First-principles data

Task: estimate the WC result for the rhombohedral Bi(0001) surface (11.6 Å film).
Answer: calculated energy gap 0.00 eV
In the lab, bulk Bi (R-3m) shows a smallest direct gap of 0.01 eV (0 K, L-point gap of a semimetal, indirect band overlap).

Task: estimate the HSE06@PBE result for the orthorhombic CsRbSiBrI5(010) surface in #44 (7.9 Å film).
Answer: calculated energy gap 1.49 eV

Task: estimate the HSE06+D3(BJ) result for tetragonal Cs4SnPb3I12 in #87.
Answer: calculated energy gap 1.95 eV

Q: What does HSE06@PBE give for the (110) surface of Ba2YNbO6 in Fm-3m (8.9 Å film)?
A: The calculated energy gap is 3.79 eV.
In experiments on bulk Ba2YNbO6 (Fm-3m), the band gap is 3.8 eV (powder, diffuse reflectance).

Q: What does optB88-vdW give for the orthorhombic BaZnOS(100) surface in #63 (7.8 Å film)?
A: The calculated energy gap is 2.27 eV.
Experimentally, bulk BaZnOS (Cmcm) has a band gap of 3.9 eV (powder, diffuse reflectance).

Q: What does HSE06+D4 give for the trigonal ordered GaAs0.5Sb0.5(11-20) surface in #156 (10.6 Å film)?
A: The calculated energy gap is 1.40 eV.
As measured, bulk GaAs0.5Sb0.5 (alloy, F-43m) has a band gap of 0.81 eV.

Task: estimate the HSE06@PBE result for the InP(110) surface (12.6 Å film).
Answer: calculated energy gap 1.60 eV
In the lab, bulk InP (zinc blende, F-43m) shows a band gap of 1.34 eV (300 K).

Task: estimate the PBE result for the (100) surface of Sc5GaN6 in C2/m (20.3 Å film).
Answer: calculated energy gap 0.21 eV

Task: estimate the HSE06@PBE result for hexagonal InAlS3 in #194.
Answer: calculated energy gap 2.34 eV

Q: What does HSE06 give for the monoclinic ordered Sn0.5Ge0.5Te(010) surface in #8 (6.5 Å film)?
A: The calculated energy gap is 0.56 eV.

Task: estimate the HSE06@PBE result for the tetragonal Li2CaSiO4(100) surface in #121 (12.6 Å film).
Answer: calculated energy gap 5.64 eV

Q: What does r2SCAN give for YIrC2 in Amm2?
A: The calculated energy gap is 0.00 eV.